Computed values

gold tin telluride Au$_2$SnTe$_3$ (Cmc2$_1$, orthorhombic) | r2SCAN+D3(BJ) | density of states within about 0.4 eV of the Fermi level 0.259 states/eV per atom
ordered Mg$_{0.125}$Zn$_{0.875}$O (P3m1, trigonal) | r2SCAN+D3(BJ) | mean electronic relative permittivity 4.052 | long-wavelength refractive index (mean over directions) 2.013
ordered Cs$_{1.5}$Rb$_{0.5}$CuP (Pm, monoclinic) | HSE06 | volume 32.7 Å³ per atom
ordered In$_{0.25}$Al$_{0.75}$As$_{0.25}$Sb$_{0.75}$ (Cm, monoclinic), +1% equibiaxial strain in (001) | r2SCAN | volume 29.3 Å³ per atom
Au$_4$Ba$_2$InMgZn$_4$ (C2/m, monoclinic) | optB88-vdW | density of states within about 0.4 eV of the Fermi level 0.441 states/eV per atom
AsNa$_6$PS$_8$ (Pm, monoclinic) | rVV10 (remark: doubtful: it includes the strain energy of another functional's geometry) | energy of mixing from Na3AsS4 and Na3PS4 in the Pmn21 structure 0.291 meV/atom
niobium rhodium tin antimonide Nb$_4$Rh$_4$Sn$_3$Sb (P-43m, cubic) | MACE-MPA-0 (machine-learned potential) | longitudinal speed of sound in a polycrystal 5.426 km/s | transverse speed of sound in a polycrystal 2.644 km/s | elastic Debye temperature 326.1 K
Al$_2$As$_3$B (P3m1, trigonal), -0.5% uniaxial deformation along [0001] | r2SCAN | lowest optical phonon at the zone centre (negative if imaginary) 69.66 cm⁻¹ | mean lattice thermal conductivity at 300 K 34.06 W/(m K) | lattice thermal conductivity across the c axis at 300 K 36.00 W/(m K) | lattice thermal conductivity along the c axis at 300 K 30.19 W/(m K) | mean lattice thermal conductivity at 300 K with a single isotope of each element 34.24 W/(m K)
Ir-Cu compound IrCu$_8$ (I4/mmm, tetragonal) | HSE06 | volume 12.2 Å³ per atom
AgCdCuS$_4$Si (I-4, tetragonal) | MACE-MPA-0 (machine-learned potential) | lowest optical phonon at the zone centre (negative if imaginary) 41.51 cm⁻¹
L12 Ir$_3$Ti (Pm-3m, cubic), +2% equibiaxial strain in (111) | HSE06 | lowest optical phonon at the zone centre (negative if imaginary) 114.4 cm⁻¹
Li6S2Se (I4/mmm) | LDA (remark: without LO-TO splitting) | highest zone-center phonon 509 cm⁻¹
Ta-Fe-Pt-Pd compound TaFePtPd (I-4m2, tetragonal) | r2SCAN | volume 14.8 Å³ per atom
ClHIK (Pm, monoclinic), under 4 GPa | PET-OMat-S (machine-learned potential) | volume 25.7 Å³ per atom
Ga2Al5P7 (Imm2) | PET-OMat-S (machine-learned potential) | bulk modulus 80 GPa
SSeTi (Pnma, orthorhombic) | r2SCAN | density 4.039 g/cm³ | mean distance to the nearest neighbour 2.463 Å | lattice constant a 11.83 Å | lattice constant b 3.509 Å | lattice constant c 6.292 Å | mean distance from the Ti site to its 7 nearest neighbours 2.649 Å
LiBaSb (P-6m2) | AM05 | formation energy -0.89 eV per atom
Ca2SiSe2S2 (Cc) | LDA (remark: doubtful: it includes the strain energy of another functional's geometry) | formation energy -1.50 eV per atom
ilmenite-type MgGeO3 (R-3), +1.5% biaxial strain in the (10-10) plane | r2SCAN | lowest optical phonon at the zone centre (negative if imaginary) 197.2 cm⁻¹
rhombohedral BaO$_3$Ti (R3m, rhombohedral), +0.75% uniaxial deformation along [11-20] | r2SCAN | lattice constant c 6.991 Å | density 5.928 g/cm³ | mean distance to the nearest neighbour 2.051 Å | shortest distance from O to its first shell of neighbours 1.860 Å | longest distance from O to its first shell of neighbours 2.199 Å | mean transverse strain -0.219 %; vs observed: unstrained BaO3Ti (P4mm): density 5.9 g/cm³; unstrained BaO3Ti (R3m): a = 5.655, c = 6.955 Å (diffraction)
beta-O$_2$Pb (P4$_2$/mnm, tetragonal), -2.4% equibiaxial strain in (100) | LDA (remark: without LO-TO splitting) | highest zone-center phonon 640 cm⁻¹; vs observed: unstrained O2Pb (P42/mnm): highest zone-centre phonon 653 cm⁻¹ (Raman)
lanthanum copper sulfide LaCuS$_2$ (P3m1, trigonal), [0001]–[1-100] shear strain: +0.75% | HSE06 (remark: without LO-TO splitting) | highest zone-center phonon 311 cm⁻¹
KLaRbSTe$_3$Y (Pm, monoclinic) | r2SCAN | static dielectric constant 11.8
BeCu$_2$S$_3$SeSn (P1, triclinic), under 10 GPa | HSE06 | lowest optical phonon at the zone centre (negative if imaginary) 62.93 cm⁻¹